First-principles data

- cotunnite-type SrH2: BEEF-vdW volume per atom 15 Å3/atom; vs experiment: volume = 14.93 Å³/atom (293 K, diffraction)
- hexagonal Pd2Ge (P-62m): OFR2 volume per atom 15 Å3/atom
- KCu4AsS4 (P21), on the r2SCAN structure: DD-RSH-CAM with spin-orbit coupling computed VBM–CBM gap 2.8 eV
- CrVO4-type InVO4: r²SCAN bulk modulus 88 GPa; vs experiment: bulk modulus = 69 GPa (CrVO4-type)
- fct FePt: vdW-DF2 lattice parameter a 2.816 Å, unit-cell edge length c 3.860 Å; vs experiment: a = 2.724, c = 3.72 Å (diffraction)
- malayaite (CaSnSiO5): r²SCAN E_form -2.8 eV per atom
- alamosite (PbSiO3): r²SCAN lattice parameter a 11.248 Å, cell length b 7.058 Å, unit-cell edge length c 13.032 Å; vs experiment: a = 11.195, b = 7.037 Å (single crystal, single-crystal X-ray diffraction, on the paper's own axes)
- GdAgGe (P-62m, hexagonal): HSEsol volume per atom 21 Å3/atom; vs experiment: volume = 20.92 Å³/atom (diffraction)
- α-BiB3O6 (C2): PBE (remark: it relaxed far from the starting structure) bulk modulus 48 GPa; vs experiment: bulk modulus = 38 GPa (high-pressure powder XRD)
- TmPO4 (I41/amd): r2SCAN0 stiffness matrix element C33 423 GPa, stiffness matrix element C44 91.5 GPa, stiffness matrix element C66 23.4 GPa; vs experiment: C44 = 67 GPa (zircon, earlier measurement), C66 = 16 GPa (zircon, earlier measurement)
- Cu3SbSe3 (Pnma), on the r2SCAN structure: r2SCAN0 computed minimum direct energy gap 2.34 eV
- Nb5Si3 (I4/mcm): PBEsol volume per atom 16 Å3/atom; vs experiment: volume = 15.91 Å³/atom (diffraction)
- B1 BaSe: r2SCAN+D3 (remark: of the electrons alone, at long wavelengths) refractive index 2.19, birefringence 0.000; vs experiment: refractive index = 2.268 (B1, at 589 nm)
- chalcopyrite CuGaTe2: PBE+D3 computed minimum direct energy gap 0.37 eV; vs experiment: band gap = 1.23 eV (chalcopyrite)
- half-Heusler TiCoSb (F-43m, cubic): r2SCANh lattice parameter a 5.828 Å; vs experiment: a = 5.883 Å (C1b half-Heusler, X-ray powder diffraction)
- Cs2CrO4 (Pnma, orthorhombic): r2SCAN0 computed VBM–CBM gap 5.9 eV
- Nb3Se5Cl7 (P2_1/m, monoclinic): PBEsol E_form -1.1 eV per atom
- Ir2S3 (Pbcn, orthorhombic): optB88-vdW volume per atom 16 Å3/atom
- TlTaS3 (Pnma, orthorhombic): r2SCAN0 E_form -1.0 eV per atom
- β-FeSe (P4/nmm): MS2 (remark: in its own antiferromagnetic order) net spin moment 0.0 μB per atom
- YB6 (Pm-3m, cubic): PBE volume per atom 10 Å3/atom
- CsTi3Bi5 (P6/mmm): AM05 stiffness matrix element C33 14.7 GPa, stiffness matrix element C44 7.6 GPa, stiffness matrix element C66 25.1 GPa
- K3B6O10Br (R3m): r2SCAN+D3 lattice parameter a 10.088 Å, unit-cell edge length c 8.779 Å; vs experiment: a = 10.115, c = 8.859 Å (293 K, diffraction)
- Ag: AM05 lattice parameter a 4.054 Å; vs experiment: a = 4.09 Å (fcc, in calcined multiphase oxide composite powder, XRD Rietveld refinement)